Simulation summary

WMo2S6, nanosheet
functional: HSE
calculated smallest valence-to-conduction band gap at the same k-point: 2.083 eV

TiO2(B) (C2/m), -2% uniaxial strain along [010]
functional: DFT-LDA
calculated smallest valence-to-conduction band gap at the same k-point: 2.910 eV
experimental value: unstrained TiO2 (anatase, I41/amd): smallest direct gap = 3.5 eV

MgZn2O3 (#146), 15 GPa
functional: GGA-PBEsol
calculated smallest valence-to-conduction band gap at the same k-point: 1.638 eV
experimental value: MgZn2O3 (alloy, P63mc): band gap = 3.99 eV (film, optical transmission)

InAlO3 (#161), (11-20) plane strained biaxially by +1%
functional: TASK
calculated smallest valence-to-conduction band gap at the same k-point: 3.958 eV

Li2PNbS6 (#146), uniaxially strained by +2% along [1-100], zero transverse strain
functional: PBE0@PBE
calculated smallest valence-to-conduction band gap at the same k-point: 2.416 eV

TiZrO4 (#65), 5 GPa
functional: GGA-PBEsol
calculated smallest valence-to-conduction band gap at the same k-point: 2.309 eV
experimental value: TiZrO4 (alloy, Pbcn) at ambient pressure: band gap = 3.65 eV (diffuse reflectance at room temperature)

ZnTe (zinc telluride)
functional: GGA-PBE
calculated smallest valence-to-conduction band gap at the same k-point: 1.066 eV
experimental value: band gap = 2.26 eV (cubic, 300 K)

Zr2S3Se (#156)
functional: r²SCAN+rVV10
calculated smallest valence-to-conduction band gap at the same k-point: 1.034 eV